Computed values

With DFT-PBE, we obtain for NiSi2 (Fm-3m, No. 225) an atomic volume of 13 Å³/atom. In the lab, NiSi2 (Fm-3m) shows a volume of 13.17 Å³/atom (diffraction). Calculations on ZrHf3Si4 (Pmm2) with PET-OMAD-S (machine-learned potential) yield an atomic volume of 17 Å³/atom.